Simulation summary

Within r2SCAN, tetragonal Ca-Ag-Al compound Ca₂AgAl₇ (P4̄m2) is found to have a density of states within about 0.4 eV of the Fermi level of 0.234 states/eV per atom.

Within HSE06, a (100)-oriented surface of tetragonal ZnNaAsO₄ (I4̄) (5.1 Å film) is found to have an ionization energy of 7.17 eV.

A (112̄0)-oriented surface of hexagonal In-Sn compound InSn (P6̄m2) (9.7 Å film) was studied in LDA (remark: doubtful), where its density of states within about 0.2 eV of the Fermi level equals 0.589 states/eV per atom.

Within PET-OMat-S (machine-learned potential), monoclinic Cd₄Ba₂Li₄Si₃Ge (Cm) is found to have an energy of formation of -0.33 eV/atom.

Within r2SCAN, the (10-10) surface of Sn2NiF6 (P-3) (10.1 Å film) is found to have a largest spin moment on one atom of 1.734 μB.

Experimentally, CsCuBr3 (C2221) has a band gap of 1.8 eV (orthorhombic, face-sharing octahedral dimers, powder, 300 K, diffuse reflectance UV-Vis). Within HSE06, orthorhombic cesium copper bromide CsCuBr₃ (C222₁) is found to have a calculated widest gap near the Fermi level of 3.324 eV and a calculated gap between filled and empty levels of 0.727 eV.

MoWO6 (P1) was studied in PBEsol, where its energy of formation equals -2.10 eV/atom.

A (112̄0)-oriented surface of rhombohedral barium calcium telluride Ba₄CaTe₅ (R3̄m) (7.2 Å film) was studied in HISS, where its calculated band gap equals 1.86 eV.

A (110) film of MnNi2Al3 (about 8 Å thick) was studied in LDA, where its density of states within about 0.2 eV of the Fermi level equals 0.567 states/eV per atom, its spin polarisation near the Fermi level equals -10.04 % and its largest spin moment on one atom equals 2.701 μB.

tetragonal Sr-Ca-Mg compound Sr₂Ca₂Mg (I4/mmm) was studied in mBEEF, where its density of states within about 0.2 eV of the Fermi level equals 0.945 states/eV per atom.

LaRuIrP2 (I-4m2) was studied in r2SCAN+SOC, where its density of states within about 0.4 eV of the Fermi level equals 0.434 states/eV per atom.

A (101̄0)-oriented surface of delafossite GaCuO₂ (5.1 Å film) was studied in vdW-DF2 (remark: doubtful: it includes the strain energy of another functional's geometry), where its surface energy equals 1.24 J/m2.

SrAg2S2 (P-3m1) was studied in r2SCAN, where its hole mass (harmonic mean over directions) equals 0.446 m_e.

Within HSE06, a Zn dopant on a Bi site (Zn_Bi) in monoclinic strontium bismuth oxide Sr₂Bi₂O₅ (P2₁/c) (1 in 8) (remark: doubtful: a missing or small moment may come from starting with too little spin, or none) is found to have a calculated widest gap near the Fermi level of 2.865 eV and a calculated gap between filled and empty levels of 0.000 eV.

Within HSE06, the (010) surface of Ti3Ru (Immm) (4.4 Å film) is found to have a work function of 4.26 eV.

monoclinic Sb₆S₄Se₂Te₃ (Cm) was studied in GW (G0W0 from r2SCAN), where its calculated band gap equals 0.57 eV.